Computed values

Formula & Symmetry & Case & Theory & Theoretical smallest direct gap [eV] & experiment \\
\hline
monoclinic WMo$_{2}$STe$_{3}$Se$_{2}$ & #8 & +1.5% (001) biaxial strain & rVV10 & 1.090 & - \\
zircon-type lutetium orthovanadate & #141 & +2.4% axial strain in the [001] direction & DFT-r2SCAN & 3.256 & unstrained LuVO4 (I41/amd): band gap 3.79 eV (normal-incidence reflectance maximum) \\
orthorhombic Sc$_{2}$S$_{3}$ (scandium(III) sulfide) & #62 & - & r²SCAN+D3(BJ)-ATM & 0.502 & Sc2S3 (Fddd): band gap 2.53 eV (powder, diffuse reflection spectroscopy) \\
cristobalite-type germania & #92 & ε = +2.25% along [100], all other strain components zero & DFT-r2SCAN & 4.187 & unstrained GeO2 (rutile, P42/mnm): band gap 4.68 eV \\